Pb3GeO5 (space group P21), interstitial H
functional: the study of a defect (r2SCAN, against HSE06's band edges)
defect formation energy E_f (E_F at midgap, most favorable chemical potentials): 0.39 eV

scheelite-type yttrium vanadate, palladium atom occupying an yttrium lattice site (Pd(Y))
functional: r2SCAN, against HSE06's band edges
donor transition level below the conduction band minimum: 2.83 eV
E_A − E_V: 1.82 eV
depth of the deepest CTL from the closest band edge: 1.82 eV

(2 0 1) Mg₂MnPd₅ surface (space group #55)
functional: r2SCAN
remark: on (201)
DFT-r2SCAN reaction barrier for H₂S dissociation starting from the free molecule and clean surface: 0.00 eV

AgHg2BS4 (space group Pmn21)
functional: r2SCAN
V/N: 20.8 Å^3/atom

AgCdInSe₃ (space group #8)
functional: the study of doping limits (r2SCAN+rVV10, against HSE06's band edges)
n-type doping limit below the conduction band minimum: -0.22 eV
p-type doping limit above the VBM: 0.21 eV
max(n-type doping limit below CBM, p-type doping limit above VBM): 0.21 eV

La27CrIr17 (space group P1)
functional: r2SCAN
G: 12 GPa
Young modulus: 34 GPa

(112̄3) Zr₉O₂N₄ surface (space group #165)
functional: r2SCAN
work function Φ: 3.59 eV

ScPtGa (space group Pnma), (210) surface
functional: the study of adsorption in HSE06+D4 (starting from r2SCAN's structures)
E_ads of CO (HSE06+D4): -1.36 eV

MgCd₃S₄ (space group #215)
functional: HSE06+D3
V/N: 23.8 Å^3/atom

Sc31AsO64 (space group Cm)
functional: r2SCAN
net magnetic moment μ: 0.00 μB/atom

Nd₃Si₂S₈Br (space group #15)
functional: HSE06
V/N: 23.6 Å^3/atom
experimental value: volume 22.97 Å³/atom (diffraction)

KLuZnTe₃ (space group #63)
functional: r2SCAN+rVV10
ΔE for the lowest-energy site swap of two unlike atoms: 1.83 eV

TaW₃ (space group #71)
functional: r2SCAN
G: 131 GPa
Young modulus: 341 GPa

Ru₃Rh₂ (space group #11), Cu in dilute solid solution
functional: r2SCAN
solution energy of Cu relative to its pure element: 0.39 eV
copper solution energy E_sol at saturation: 0.39 eV
volume change per Cu solute atom: -1.2 Å³
enthalpy of solution at saturation relative to that from the pure element: 0.00 eV

(1 1 0) Co₄InGe₆ surface (space group #121), nonmagnetic calculation
functional: r2SCAN
surface energy σ: 1.12 J/m²

LaPt₃Zn₂ (space group #191)
functional: r2SCAN
bulk modulus: 155 GPa